Experiment gives BiO(IO3) (Pca21) a = 5.658, b = 11.039, c = 5.748 Å (296 K, diffraction, on the paper's own axes). Calculations on BiO(IO₃) (space group #29) with RPBE yield a cell parameter a of 5.957 Å, a unit-cell parameter b of 11.720 Å and a unit-cell parameter c of 6.013 Å.

In the lab, CaTa2O6 (phase not stated) shows a static permittivity of 21.2 (ceramic, sintered at 1600 C). With B3LYP, we obtain for rynersonite (CaTa₂O₆) a static relative permittivity of 45.